Simulation summary

SrAl$_{2}$ZrO$_{6}$ (R32, no. 155) by SevenNet-l3i5 (machine-learned potential) -> cell volume per atom 10.5 Å³/atom
Hf$_{2}$Zn$_{3}$Al$_{3}$ (Pmmm, no. 47) by MS-B86bl (remark: doubtful: it includes the strain energy of another functional's geometry) -> enthalpy of formation -0.37 eV/atom; vs experimental value: Hf2Zn3Al3 (alloy, Pm-3m): formation enthalpy = -360.8 kJ/mol (300 K, direct drop calorimetry)
HfSnPtTe6 (P3m1) by r2SCAN+D3(BJ) -> cell volume per atom 29.4 Å³/atom
Mn$_{2}$FeAl (Fm$\bar{3}$m, no. 225) by TM (remark: not the ground state) -> enthalpy of formation -0.12 eV/atom